Calculated properties

According to GGA-PBEsol, AsPdY [P-62m] (compare: mixture) has a volume V from the PBE functional revised for solids (PBEsol) of 18.67 Å³ per atom and an E_form at the PBEsol level of -1.241 eV/atom. At the GGA-PBEsol level, Sc3TlB [Pm-3m] (compare: mixture) shows a volume V from the PBE functional revised for solids (PBEsol) of 19.88 Å³ per atom and an E_form at the PBEsol level of -0.391 eV/atom. In experiments on it, the volume is 18.47 Å³/atom (diffraction). According to GGA-PBEsol, O₄ThZr [C2/c] (compare: mixture) has a volume V from the PBE functional revised for solids (PBEsol) of 13.34 Å³ per atom and an E_form at the PBEsol level of -3.689 eV/atom. According to GGA-PBEsol, F₆KNb [P-31c] (compare: structure) has a volume V from the PBE functional revised for solids (PBEsol) of 23.51 Å³ per atom and an E_form at the PBEsol level of -3.174 eV/atom. Experiment gives F6KNb (P-4c2) a volume of 16.85 Å³/atom (diffraction).